Calculated properties

formula & space group & case & method & cell volume per atom [Å3/atom] & observed \\
\hline
ScInSeTe$_2$ & R$\bar{3}$m & - & optPBE-vdW & 30.3 & - \\
NiSn$_2$F$_6$ & P$\bar{3}$ & - & rVV10 & 13.7 & - \\
Ag2Zn3 & R-3m & - & HSE06 & 15.8 & - \\
AlGa$_2$PSb$_2$ & I$\bar{4}$m2 & - & PBEsol & 20.6 & - \\
Ga2Br4ICl & Cm & - & r2SCAN+rVV10 & 28.2 & - \\
ordered ZnSe$_{0.4}$Te$_{0.6}$ & I$\bar{4}$m2 & - & PBEsol+D3(BJ) & 24.8 & - \\
CoIrNi4Cu2 & I4/mmm & - & PBEsol & 11.1 & - \\
cesium auride oxide (Cs$_3$AuO) & Pm$\bar{3}$m & - & PBEsol & 37.7 & Cs3AuO (P63/mmc): volume = 37.49 Å³/atom (diffraction) \\
LiHgI3 & C2/m & - & optB88-vdW & 36.6 & - \\
Y$_2$Ba$_2$O$_5$ & C2/m & -1.5% uniaxial strain along [100] & PBEsol & 16.8 & - \\
CuRuHf$_2$ & Fm$\bar{3}$m & +1.6% uniaxial strain along [110] & HSE06 & 17.1 & - \\
Sn$_2$HfSe$_6$ & R$\bar{3}$ & +1.2% uniaxial strain along [11-20] & r2SCAN+D3(BJ) & 26.5 & - \\
Ti2Ni & I4/mmm & - & EAM (force field) & 15.4 & Ti2Ni (Fd-3m): volume = 14.94 Å³/atom (diffraction) \\
RhPdBaGe$_2$ & I$\bar{4}$m2 & - & vdW-DF3-opt1 & 21.3 & - \\
CdZnC$_2$N$_4$ & P2/m & - & PET-OMAD-S (machine-learned potential) & 11.7 & - \\
CuAu-ordered copper indium diselenide & - & - & PBEsol & 24.1 & CuInSe2 (I-42d): volume = 24.24 Å³/atom (diffraction) \\